DFT results

[TPSS] titanium dioxide, (001) slab, ≈9-Å-thick layer: electron affinity = 3.87 eV
[HSE06@PBE] rocksalt lead telluride(001) surface (space group Fm3̄m), 9.7 Å thick film: electron affinity = 3.57 eV; vs experimental value: PbTe (Fm-3m): electron affinity 4.6 eV
[HSE06@PBE] wurtzite GaN (space group P63mc), (10-10) surface, 8.4 Å film: electron affinity = 3.87 eV; vs experimental value: electron affinity 4.06 eV ((10-10) face, scanning tunnelling spectroscopy in vacuum)
[hybrid DFT (HSE06)] Al₄P₂AsSb(112̄0) surface (space group R3m), 4.1 Å thick film: electron affinity = 3.48 eV
[DFT (PBEsol)] wurtzite ZnS (space group P63mc), (10-10) surface, 13.3 Å film: electron affinity = 3.96 eV; vs experimental value: ZnS (phase not stated): electron affinity 3.82 eV (300 K)
[DFT (PBE)] WMoTe₄, atomically thin sheet: electron affinity = 3.70 eV
[DFT (r2SCAN)] InAl2N3, (11-20) film, about 10 Å thick (on the ordered crystal's own axes), with Y for the outermost In: electron affinity = 2.21 eV
[DFT (PBEsol)] tantalum pentoxide(010) surface (space group Pmmn), 13.0 Å thick film (remark: doubtful: the cell's symmetry or starting geometry may have kept it from a lower structure): electron affinity = 4.70 eV; vs experimental value: Ta2O5 (phase not stated): electron affinity 3.3 eV
[HSE06@PBE] CaF2 (space group Pmc21), (010) surface, 8.3 Å film: electron affinity = 1.74 eV
[DFT (PBE)] PbSnSe2 (space group R-3m), (11-20) surface, 8.7 Å film: electron affinity = 3.68 eV
[hybrid DFT (HSE06)] AgCu₃O₂(0001) surface (space group R3̄m), 6.1 Å thick film: electron affinity = 4.06 eV
[DFT (PBEsol)] InGaSSe, atomically thin sheet (remark: doubtful): electron affinity = 4.45 eV